rigid-ion Morse (force field) predicts that orthorhombic TiBaO$_{3}$ (+0.5% biaxial strain in the (001) plane) (remark: doubtful) has a volume of 12.9 A^3/atom. In the lab, unstrained TiBaO3 (Amm2) shows a volume of 12.85 Å³/atom (diffraction).
SevenNet-0+D3(BJ) (machine-learned potential) predicts that HfWO5 (space group Pmn21) (-0.5% uniaxial strain along [100]) has a volume of 14.4 A^3/atom.
MACE-MPA-0 (machine-learned potential) gives the potassium yttrium palladium oxide KYPdO$_{3}$ (space group Imm2) a volume of 14.5 A^3/atom.
PBEsol gives intermetallic IrSn$_{2}$ (space group Fm-3m) (at 1 GPa) a volume of 21.1 A^3/atom. When IrSn2 (Fm-3m) at ambient pressure is measured, the volume is 21.22 Å³/atom (diffraction).
PBEsol predicts that CdZrO2Se (space group P4/mmm) has a volume of 18.1 A^3/atom.
PBEsol predicts that FeSi-type RuSi (space group P213) (at 6 GPa) has a volume of 12.6 A^3/atom.
SevenNet-l3i5 (machine-learned potential) gives LaNdO3 (space group P3m1) a volume of 16.1 A^3/atom.
SevenNet-l3i5+D3(BJ) (machine-learned potential) gives AsAlO$_{3}$ (space group R3m) (at 3 GPa) a volume of 11.0 A^3/atom.
PBEsol gives the potassium magnesium phosphide KMgP (space group P4/nmm) (-4.5% biaxial strain in the (110) plane) a volume of 22.8 A^3/atom.
PET-OMat-S (machine-learned potential) gives GeSc$_{2}$Te$_{4}$ (space group I-4m2) a volume of 29.5 A^3/atom.
PBE+D3(BJ) gives the molybdenum niobium selenide MoNbSe$_{4}$ (space group P-6m2) (at 8 GPa) a volume of 18.3 A^3/atom.
RPBE predicts that Pb$_{2}$SeTe (space group P3m1) has a volume of 43.1 A^3/atom.
PBEsol predicts that L10 CuNi (-0.8% biaxial strain in the (001) plane) has a volume of 10.7 A^3/atom.
PET-OMat-S (machine-learned potential) predicts that Y3Sc3InN7 (space group R3m) (+0.75% biaxial strain in the (0001) plane) has a volume of 13.2 A^3/atom.
MACE-MPA-0+D3(BJ) (machine-learned potential) predicts that the indium gallium aluminum antimonide In$_{3}$Ga$_{2}$AlSb$_{6}$ (space group Cm) (-0.75% biaxial strain in the (001) plane) has a volume of 31.3 A^3/atom.
MACE-MPA-0 (machine-learned potential) gives Ru$_{4}$GeSi$_{3}$ (space group R3) a volume of 13.6 A^3/atom.